DFT results

* RbNiInCl₆ (space group P312), Rbᵢ⁰ center, 27 atoms per supercell: r²SCAN largest shift of a host atom 0.304 Å
* Sr₂SnO₄ (space group Cmce), Cd_Sn center, 1/4 substitution: vdW-DF-C09 calculated widest gap near the Fermi level 2.254 eV, calculated gap between filled and empty levels 0.000 eV; vs expt.: undoped Sr2SnO4 (Cmce): optical gap = 4.6 eV (roughly, at an unstated temperature, by optical absorption)